Calculations on rutile IrO2 with PBEsol yield an electronic DOS in a window of about ±0.2 eV centered on the Fermi energy of 0.471 states/eV per atom.

With PET-OMat-S (machine-learned potential), we obtain for SrHfC4 [C2/m] a volume per atom of 13.9 Å^3/atom.

With PBEsol, we obtain for Al5P4Bi [I-4] a ΔEf of -0.40 eV atom⁻¹.

With PET-MAD-S 1.6 (machine-learned potential), we obtain for cubic Nb3Sn (external pressure of 9 GPa) a volume per atom of 17.7 Å^3/atom. Measurements on Nb3Sn (Pm-3n) at ambient pressure find a volume of 18.33 Å³/atom (diffraction).

Calculations on Ge2Sb2Se5 [P-3m1] with r²SCAN+rVV10 yield a hole conductivity effective mass (directional harmonic mean) of 0.191 m0.

Calculations on PdAgCu2 [P4/mmm] (+0.75% (001) biaxial strain) with SevenNet-0 (machine-learned potential) yield a strain energy per atom of 0.297 meV/atom and a mean in-plane normal stress in the tension-positive convention of 0.433 GPa.

With SCAN, we obtain for TaNbP2 [Pmm2] an electronic DOS in a window of about ±0.2 eV centered on the Fermi energy of 0.169 states/eV per atom.

With PBE, we obtain for CoCu [P-6m2] a length of lattice vector a of 2.492 angstrom, a c-axis lattice parameter of 4.266 angstrom, a density of 8.864 g cm⁻³ and a mean nearest-neighbour (NN) spacing of 2.492 angstrom.

With PBE+D3(BJ), we obtain for HfSnS4 [P-3m1] (-0.8% biaxial strain in the (0001) plane) a strain energy per atom of 1.522 meV/atom and a mean in-plane normal stress in the tension-positive convention of -1.331 GPa.

Calculations on Sn2SeTe [Cm] with PBEsol yield a shortest Te–neighbor distance in the first coordination shell of 3.067 angstrom and a d_max from Te to its first coordination shell of 3.228 angstrom.

Calculations on WPt3 [I4/mmm] ((001) plane strained biaxially by -2.25%, remaining dimensions unchanged) with PBE (remark: without LO-TO splitting) yield a highest phonon wavenumber at q = 0 (without LO–TO splitting) of 201 1/cm.

With PBEsol, we obtain for 2H delafossite CuAlO2 (-4.5% strain along [0001], no Poisson relaxation) a softest optical mode frequency at q = 0 (negative if unstable) of 30.63 1/cm.

With GW (G₀W₀@PBEsol), we obtain for α-quartz SiO2 [P3221] (+3.6% (0001) biaxial strain) a computed Eg (direct) of 9.050 eV. In the lab, unstrained SiO2 (P42/mnm) shows an optical gap of 8.75 eV (single crystal, 290 K, optical absorption threshold).

With MACE-MPA-0+D3(BJ) (machine-learned potential), we obtain for Hg2SeTe [R3m] (+3% (10-10) biaxial strain) a volume per atom of 33.4 Å^3/atom.

Calculations on HfSnO4 [Pmmn] with r2SCAN yield a volume per atom of 11.3 Å^3/atom.

Calculations on C15 ZrFe2 with r2SCAN (remark: doubtful: it includes the strain energy of another functional's geometry) yield a ΔEf of -0.21 eV atom⁻¹. Measurements on it find a formation enthalpy of -75 kJ/mol, or -0.2591 eV/atom (298.15 K, value recommended from a review of earlier thermodynamic measurements).